Ga6Ta5 in No. 65 (pressure: 10 GPa) was studied in r2SCAN, where its volume equals 15.3 Å³/atom.

C18H12N4 in No. 2 (pressure: 1.5 GPa) was studied in PET-OMAD-S+D3(BJ) (machine-learned potential), where its volume equals 9.2 Å³/atom. In the lab, C18H12N4 (P-1) at ambient pressure shows a volume of 11.19 Å³/atom (295 K, diffraction).

Within SG4, InAl3P2Sb2 in Cmm2 is found to have a volume of 25.5 Å³/atom.

Within N12, C4Hf2NbSi in No. 156 is found to have a volume of 13.5 Å³/atom.

Within BEEF-vdW, Y2TaN3O in Immm is found to have a volume of 13.8 Å³/atom.

Ir2MgO6 in No. 136 was studied in N12, where its volume equals 10.4 Å³/atom.

Within r2SCAN-L, Al5InP2Sb4 in No. 8 is found to have a volume of 27.0 Å³/atom.

Within r2SCAN+D3(BJ), H4O2SSeSi2 in No. 7 (pressure: 3 GPa) is found to have a volume of 12.3 Å³/atom.

Within PBEsol, Cu4Lu in No. 87 is found to have a volume of 13.9 Å³/atom.

Within PET-OMat-S (machine-learned potential), Pb3S4Sn in No. 65 is found to have a volume of 26.5 Å³/atom.

CuZrPO5 in C2/c was studied in r2SCAN, where its volume equals 13.1 Å³/atom.

CdHg4S5 in I-4 was studied in Stillinger-Weber (force field), where its volume equals 25.1 Å³/atom.

Within rev-vdW-DF2, MoS4Se2Ti2 in No. 164 is found to have a volume of 19.1 Å³/atom.

CsHgSe2Zn in No. 67 was studied in HSE06, where its volume equals 33.8 Å³/atom.

Within HSE06+D3(BJ), C20H28Cl2O4 in P21/c is found to have a volume of 9.2 Å³/atom.

Co2O4PtSi in No. 42 was studied in PBEsol (remark: doubtful: it relaxed to a cell whose proportions differ from the given one's by over 8%), where its volume equals 11.6 Å³/atom.

Within r2SCAN+D3(BJ), C6H14AgN4O12 in No. 2 (-1% isotropic strain within the (001) plane) is found to have a volume of 9.0 Å³/atom.

Within SevenNet-l3i5 (machine-learned potential), CrF6Sb in No. 148 is found to have a volume of 15.9 Å³/atom.

C2H8FN4O4P in No. 9 (under uniaxial strain of -1.5% in the [001] direction) was studied in SevenNet-0+D3(BJ) (machine-learned potential), where its volume equals 9.2 Å³/atom. When unstrained C2H8FN4O4P (Cc) is measured, the volume is 9.40 Å³/atom (120 K, diffraction).

Within r2SCAN, Ag2CdGeTe3S in Cm (Cm order with 50% unlike pairs) is found to have a volume of 29.7 Å³/atom.

HgSeTeZn in No. 9 was studied in MACE-MPA-0+D3(BJ) (machine-learned potential), where its volume equals 28.6 Å³/atom.

Within PBEsol, AgAu15Sn4 in No. 123 is found to have a volume of 18.2 Å³/atom.

Cu6GeO8 in No. 225 (pressure: 6 GPa) was studied in r2SCAN, where its volume equals 11.8 Å³/atom.

Cd2P2Yb in No. 164 was studied in PBEsol, where its volume equals 21.0 Å³/atom.

Within PET-MAD-S 1.6 (machine-learned potential), As2Sb2TiZr3 in No. 187 (ordered, space group P3m1, 15% unlike pairs) is found to have a volume of 21.6 Å³/atom.

Within BEEF-vdW, STi2Zr in No. 63 is found to have a volume of 16.5 Å³/atom.

Within PBEsol, Mo3Ta4 in No. 12 is found to have a volume of 16.5 Å³/atom.

Within PET-OMAD-S (machine-learned potential), La7O12Y in No. 6 is found to have a volume of 15.5 Å³/atom.

Within MACE-MPA-0 (machine-learned potential), GeO8S2Sr in No. 166 is found to have a volume of 13.1 Å³/atom.

Within r2SCAN+rVV10, Mo2S8TaZr in No. 25 (+1% isotropic strain within the (010) plane) is found to have a volume of 19.8 Å³/atom.

CaCe3Se4 in No. 65 was studied in HSE06, where its volume equals 26.9 Å³/atom.

Cu2PtSc in No. 123 was studied in SevenNet-0 (machine-learned potential) (remark: doubtful: it relaxed to a cell whose proportions differ from the given one's by over 8%), where its volume equals 14.9 Å³/atom.